Simulation summary

Compound	Space group	Case	experiment	Method	Remark	Result
NiAs$_{2}$O$_{6}$	P$\bar{3}$1m	-	-	r²SCAN+U	-	volume 9.8 A^3/atom
NaCa$_{6}$Mn$_{7}$Te$_{14}$	P$\bar{3}$	-	-	r2SCAN	-	formation energy per atom -1.12 eV atom⁻¹
Mn2Ir3Al3	P4/mmm	-	-	r2SCAN	-	bulk modulus 172 GPa
NiCu$_{2}$GeP$_{4}$	P1	-	-	r²SCAN+rVV10	-	volume 15.5 A^3/atom
Pd$_{8}$Ag$_{9}$Ga$_{15}$	C2/m	without spin polarization	-	r2SCAN	-	volume 16.5 A^3/atom
Mg$_{3}$Mn$_{2}$N$_{4}$	P4$_{2}$/n	-	-	r2SCAN	-	magnetization M 0.00 μ_B/atom
Ni2InAlO5	Cmcm	-	-	r²SCAN+U	-	magnetization M 0.00 μ_B/atom
NaCaVO4	Cmcm	-	-	derived from the RPA on formation and cohesion (on r²SCAN's orbitals)	-	formation energy per oxygen atom in the random phase approximation -4.82 eV
AcFeSiH	P4/nmm	-	-	r2SCAN	-	ρ 7.10 g/cc; energy relative to competing phases 20 meV per atom; E$_{coh}$ per atom 4.33 eV atom⁻¹; electronic density of states at the Fermi level N(E$_{F}$) 0.13 per eV per atom
Fe$_{2}$Ga$_{2}$Ge$_{3}$	P$\bar{4}$m2	-	-	r2SCAN	the magnetic order is undecided	highest magnetic moment on any atom 2.73 μ_B; μ$_{0M}$ 0.48 T; Fermi-level spin polarization magnitude 32 %; energy by which FM order is favored over the best competing order 0.0 meV per magnetic atom
NaZnBi	P4/nmm	-	-	r2SCAN	-	ρ 6.38 g/cc; E$_{coh}$ per atom 1.89 eV atom⁻¹; electronic density of states at the Fermi level N(E$_{F}$) 0.115 per eV per atom
Zn3WO6	Pa-3	-	-	r2SCAN	-	formation energy per atom -1.87 eV atom⁻¹
Hf3B	R-3m	-	-	r2SCAN	-	ρ 12.80 g/cc; energy relative to competing phases 20 meV per atom; E$_{coh}$ per atom 6.70 eV atom⁻¹; electronic density of states at the Fermi level N(E$_{F}$) 0.55 per eV per atom
Cd$_{2}$Zn$_{5}$Fe$_{2}$S$_{10}$	P2$_{1}$	-	-	HSE06	-	calculated direct band gap 1.39 eV
Fe$_{2}$ScSbS$_{5}$	P$\bar{1}$	-	-	r²SCAN+rVV10	-	magnetization M 0.00 μ_B/atom
ZnSn$_{2}$Sb$_{2}$	I4$_{1}$/amd	-	-	HSE06+D3	-	ρ 5.88 g/cc
Fe$_{7}$Co$_{3}$Al$_{10}$	P2/m	-	-	r2SCAN	-	ρ 5.71 g/cc; energy relative to competing phases 40 meV per atom; E$_{coh}$ per atom 4.43 eV atom⁻¹; electronic density of states at the Fermi level N(E$_{F}$) 0.21 per eV per atom
Cu$_{2}$Fe$_{2}$TeSe$_{3}$	C2	-	-	r2SCAN	-	formation energy per atom -0.28 eV atom⁻¹
Sc$_{6}$Ge	C2/m	-	-	r2SCAN	-	ρ 3.46 g/cc; energy relative to competing phases 68 meV per atom; E$_{coh}$ per atom 4.29 eV atom⁻¹; electronic density of states at the Fermi level N(E$_{F}$) 0.70 per eV per atom
Ni2Pd6H	Fm-3m	(111) surface	-	r2SCAN	-	E$_{vac}$ − E$_{F}$ 4.98 eV
lithium chloride	P6$_{3}$/mmc	-	-	diffusion Monte Carlo on cohesion (with LDA's fixed nodes, against r²SCAN)	-	diffusion Monte Carlo correction to the cohesive energy 0.11 eV atom⁻¹
InMoO$_{3}$	R3c	start: HSE06	-	DFT (HSE06)	-	HSE06 starting-point band gap for G0W0 1.37 eV
NiCo3Te8	P-3m1	-	-	r2SCAN	-	shear modulus of elasticity 18 GPa; elastic modulus 47 GPa
Ca3DyAlTi3O12	Pc	(101) surface	-	r2SCAN	-	surface formation energy 1.41 J/m^2
Be13C5N2	I-4m2	(001) surface	-	r2SCAN	-	surface formation energy 1.76 J/m^2
Ta$_{4}$Nb$_{2}$Mn$_{7}$	R$\bar{3}$m	-	-	r2SCAN	-	calculated band gap 0.00 eV
silver(I) selenide	I4/m	-	Ag2Se (P212121): volume 19.86 Å³/atom (290 K, diffraction)	r2SCAN	-	volume 28.0 A^3/atom
Ag$_{2}$CuO(SeO$_{3}$)	P2$_{1}$/m	-	-	r²SCAN+rVV10	-	highest magnetic moment on any atom 0.62 μ_B
LaMn$_{2}$B$_{6}$(121)	Immm	-	-	r2SCAN	-	surface formation energy 2.16 J/m^2
Nb$_{3}$N$_{4}$	I4/mmm	-	-	r2SCAN	-	magnetization M 0.00 μ_B/atom
TaVWCrAgAl	P4mm	-	-	r2SCAN	-	highest magnetic moment on any atom 3.33 μ_B; μ$_{0M}$ 0.02 T; Fermi-level spin polarization magnitude 5 %
CaGa$_{5}$Si$_{3}$	Pm	-	-	r2SCAN	-	volume 20.1 A^3/atom